Crystal, Space group, Case, Functional, Remark, Result, observed
Cu2CdSnTe4, I-42m, +0.75% uniaxial strain along [100], PET-MAD-S 1.6 (machine-learned potential), without LO-TO splitting, highest-frequency Γ mode without LO–TO splitting 180 cm^-1, "unstrained Cu2CdSnTe4 (I-42m): highest zone-centre phonon 196 cm⁻¹ (powder, Raman)"
Ti2Zr2BiSb, Cmcm, -, DFT (PBEsol), -, atomic volume 20.9 Å³/atom, -
Ga6P2As3Sb, P-4m2, +3% biaxial strain in the (001) plane, hybrid DFT (HSE06), -, calculated VBM–CBM gap 1.05 eV, -
ordered Cs0.2K0.8H, C2/m, "-1.5% (001) biaxial strain, out-of-plane dimension fixed", sX-LDA, -, calculated VBM–CBM gap 3.18 eV, -